Compound, Space group, System, Functional, Remark, Atomic volume [Å³/atom], measured
CuAu-ordered GaAlN2, P-4m2, -, PET-MAD-S 1.6+D3(BJ) (machine-learned potential), -, 10.8, -
CuRhYSi2, I-4m2, -, r2SCAN meta-GGA, -, 16.0, -
Ba2SrY, Pmmm, -, DFT-LDA, -, 42.9, -
SnCoMn2, F-43m, -2% equibiaxial strain in (111), MS-PBEl, -, 14.4, -
PtZrGe, F-43m, external pressure of 6 GPa, GGA-PBEsol, -, 18.5, "PtZrGe (Pnma) at ambient pressure: volume = 16.91 Å³/atom (295 K, diffraction)"
Sc6Cu4AlIn, I4/mmm, -, r2SCAN+SOC, -, 18.3, -
Ga5NP4, R3m, -, r2SCAN+SOC, -, 18.4, -
NiPtSe4, P2/m, -, vdW-DF-cx, -, 18.8, -
Ca4Cl3FAt4, I-42m, -, HSE06+D3, -, 30.9, -
HgCdC4N4SeS3, P1, -, r2SCAN meta-GGA, doubtful: two programs disagree under PBEsol, 21.1, -
GaHg2AgS4, I-42m, -, r2SCAN+D3(BJ)+SOC, -, 23.2, -
Ag2ZrCl6, R-3, -, r2SCAN meta-GGA, -, 25.4, -
HgAu2SiTe4, I-42m, -, r2SCAN meta-GGA, -, 31.0, -
MoZn, P21/m, -, GGA-PBEsol, -, 14.4, -
Co2Ce2Si3Ge3, C2, -, DFT-LDA, -, 16.3, -
LaPd4Zn2, I4/mmm, -, GGA-PBEsol, -, 16.7, -
InPd2Ti, Fm-3m, -, optB88-vdW, -, 16.9, -
PtCuSb, F-43m, -, PET-MAD-S 1.6 (machine-learned potential), -, 18.7, -
MnIrCaSi2, I-4m2, -, N12, -, 15.7, -
ZnPt4Mg3, I4/mmm, -, HSE06 hybrid DFT, -, 15.1, -
Ga2InBAs3P, Cm, -, PET-OMAD-S (machine-learned potential), -, 20.8, -
BAl2As2Sb, Pm, -, HSE06 hybrid DFT, -, 21.3, -
SnNa2Br4, Cmmm, -, MACE-MPA-0 (machine-learned potential), -, 33.4, -
Co3Si, Pm-3m, +0.75% equibiaxial strain in (111), HISS, -, 11.7, -
Nb2IrPt5, I4/mmm, -2% uniaxial strain along [100], PET-OMat-S (machine-learned potential), -, 15.7, -
Hf4GeC2S, P-6m2, -, r2SCAN meta-GGA, -, 15.4, -
O3-sodium cobalt oxide, -, -1% equibiaxial strain in (0001), PET-MAD-S 1.6+D3(BJ) (machine-learned potential), -, 9.0, -
MgZnO2, P4/mmm, -, BEEF-vdW, -, 10.0, -
Zn6S5Te, Cm, -1% axial strain in the [010] direction, HSE06 hybrid DFT, -, 21.3, -
Ba4PtP, P2/m, -, r2SCAN+SOC, -, 48.8, -
VRu2Si, Fm-3m, at 5 GPa, r2SCAN meta-GGA, not the ground state, 12.6, -
CaC2-type yttrium dicarbide, -, +1% axial strain in the [110] direction, HSE06 hybrid DFT, -, 13.9, unstrained YC2 (I4/mmm): volume = 13.95 Å³/atom (diffraction)